First-principles data

Task: estimate the DFT (LDA) result for niccolite (nickel monoarsenide).
Answer: lowest Γ-point phonon frequency excluding acoustic modes (imaginary reported as negative) 120.1 cm^-1

Task: estimate the hybrid DFT (HSE06) result for La2FeO4 [I4/mmm].
Answer: largest single-site spin moment (m_max) 3.518 μ_B

Q: What does PET-OMat-S (machine-learned potential) give for LaZnGa [Imma]?
A: The K0 is 58 GPa.

Task: estimate the HISS result for ordered CrTa0.5Nb0.5C2 [P2/m].
Answer: DOS near EF (about ±0.4 eV) 0.130 states/eV per atom, degree of spin polarisation around EF 14.26 % and largest single-site spin moment (m_max) 2.609 μ_B

Q: What does DFT (r2SCAN) give for Ru3Co2Al5 [R-3m] (at 6 GPa)?
A: The atomic volume is 12.2 Å^3/atom.

Q: What does hybrid DFT (HSE06) give for BAl3P3As [P3m1]?
A: The crystal density is 2.865 g/cc, the ⟨dNN⟩ is 2.238 Å, the lattice parameter along the a axis is 3.728 Å, the lattice parameter c is 12.50 Å and the average nearest-neighbor distance at the 4-coordinate B site is 2.177 Å.

Q: What does DFT (LDA) give for K2NiCoH6 [P-3m1]?
A: The DOS near EF (about ±0.2 eV) is 0.467 states/eV per atom, the degree of spin polarisation around EF is -26.79 % and the largest single-site spin moment (m_max) is 0.206 μ_B.

Task: estimate the DFT-PBEsol result for Rh5Co [P4/mmm].
Answer: K0 277 GPa

Task: estimate the DFT-PBEsol result for Ca2ScNbO6 [P4/mmm] (remark: doubtful).
Answer: hole effective mass (harmonic mean over directions) 0.713 m₀

Task: estimate the DFT-PBEsol result for YCo5 [P6/mmm] (+2.25% shear strain between [11-20] and [1-100]).
Answer: magnetization M 1.14 μ_B/atom
In the lab, unstrained YCo5 (P6/mmm) shows a saturation moment per atom of 1.283 μB (powder, 4.24 K, magnetization in fields up to 70 kOe).

Q: What does HSE06+D3 give for C2N4O4Te3 [C2/c] (at 1.5 GPa)?
A: The theoretical E_gap is 1.05 eV.

Task: estimate the DFT (r2SCAN) result for NbCrP [P-62m].
Answer: formation enthalpy -0.70 eV/atom